| formula | space group | case | experimental value | functional | result |
|---|---|---|---|---|---|
| Pb4SSeTe2 | R3m | +3% biaxial strain in the (0001) plane, other dimensions held | - | DFT (LDA) | computed band gap 0.35 eV |
| TiAl3-type TaPd3 | - | - | volume 15.01 Å³/atom (diffraction) | DFT-r2SCAN | volume 15.2 Å³/atom |
| Fe2PtNi | #65 | (010)-plane biaxial strain: -2% | - | EAM (force field) | energy relative to the unstrained cell 3.780 meV/atom; mean in-plane stress, positive in tension -2.738 GPa |
| Y3Sc4GaN8 | #47 | - | - | DFT-r2SCAN | computed smallest direct gap 0.559 eV |
| arsenolamprite (As) | - | - | volume 22.43 Å³/atom (diffraction) | PBE+D3(BJ) | volume 21.7 Å³/atom |
| PtPd2NiSi4 | #6 | +1% uniaxial deformation along [100] | - | MACE-MPA-0 (machine-learned potential) | energy relative to the unstrained cell 0.756 meV/atom; uniaxial stress, positive in tension 1.703 GPa |
| TiVO4 | #65 | -0.5% uniaxial deformation along [001] | - | PET-OMat-S (machine-learned potential) | volume 10.5 Å³/atom |
| FeNiB2 | P21/m | +0.8% uniaxial strain along [001] | - | PET-OMat-S (machine-learned potential) | volume 8.0 Å³/atom |